Computed values

Formula & Space group & Case & experiment & Functional & Work function [eV] \\
\hline
Ni₂Mg & Fd3̄m & (111) surface plane & - & r²SCAN+rVV10 & 3.50 \\
GaNiNb₄ & P4/mcc & (102) surface plane, no spin & - & r2SCAN meta-GGA & 3.95 \\
Ti₃Hf₂C₄ & C2/m & (001) surface plane & - & r2SCAN meta-GGA & 3.32 \\
Ir₂NaO₆ & P3̄1m & (0001) surface plane & - & r2SCAN meta-GGA & 4.97 \\
SnAlPd & F4̄3m & (100) surface plane & - & r2SCAN meta-GGA & 4.38 \\
HgAu₂Eu & Cmcm & (310) surface plane & - & r2SCAN meta-GGA & 4.31 \\
Rh₄HoSi₂ & Pnma & (210) surface plane & - & r2SCAN meta-GGA & 3.70 \\
Co₂CeGe₂ & I4/mmm & (103) surface plane & - & r2SCAN meta-GGA & 4.11 \\
Cu₂DyGe₂ & I4/mmm & (116) surface plane & - & GGA-PBEsol & 4.07 \\
niobium hemicarbide (Nb₂C) & P3̄m1 & (011̄2) surface plane & - & r²SCAN+rVV10 & 3.72 \\
cubic perovskite NbBaO₃ & - & (100) surface plane & - & r2SCAN meta-GGA & 1.83 \\
Pt₅Mg & Cmmm & (151) surface plane & - & r2SCAN meta-GGA & 5.08 \\
Ni₃W & Pmmn & (001) surface plane, no spin & - & r2SCAN meta-GGA & 4.87 \\
IrFe₅ & Cmmm & (101) surface plane & - & r2SCAN meta-GGA & 3.95 \\
uranium tetraaluminide (UAl₄) & Imma & (011) surface plane & - & r2SCAN meta-GGA & 4.29 \\
OsLaGe₃ & I4mm & (100) surface plane & - & r2SCAN meta-GGA & 4.14 \\
L12 Ir₃V & - & (111) surface plane & - & r2SCAN meta-GGA & 5.41 \\
Rh₆Ti₂B & Fm3̄m & (110) surface plane & - & r2SCAN meta-GGA & 4.32 \\
FeMo₅Ta₆ & Immm & (001) surface plane & - & r2SCAN meta-GGA & 4.71 \\
La2Bi & I4/mmm & (110) surface & - & r2SCAN meta-GGA & 3.12 \\
Al₂PtMg & Cmcm & (130) surface plane & - & r2SCAN meta-GGA & 4.23 \\
Co₁₆Nb₆Ge₇ & Fm3̄m & (100) surface plane & - & r2SCAN meta-GGA & 4.80 \\
GaZr₃O & Cmcm & (130) surface plane & - & r2SCAN meta-GGA & 3.76 \\
MnLaSi & P4/nmm & (001) surface plane & MnLaSi (P4/nmm): work function = 3.2 eV & r2SCAN meta-GGA & 2.40 \\
La3MgN & Pm-3m & (111) surface & - & GGA-PBEsol & 3.11 \\
Pt₂Ge₃ & Pnma & (001) surface plane & - & r2SCAN meta-GGA & 4.65 \\
Bi₂RhLa & P4/nmm & (113) surface plane & - & r²SCAN+rVV10 & 3.72 \\
Na2Hf3Te6 & C2/m & (10-1) surface & - & r²SCAN+rVV10 & 3.86 \\
Ni₂MgY₂ & P4/mbm & (110) surface plane, no spin & - & r2SCAN meta-GGA & 3.30 \\
Pd3Se & Cmcm & (001) surface & - & r²SCAN+rVV10 & 4.78 \\
TaTi₄Ge₃ & P3̄1m & (0001) surface plane & - & r2SCAN meta-GGA & 3.24 \\
Nb4CuSi & P4/mcc & (102) surface & - & r2SCAN meta-GGA & 3.76 \\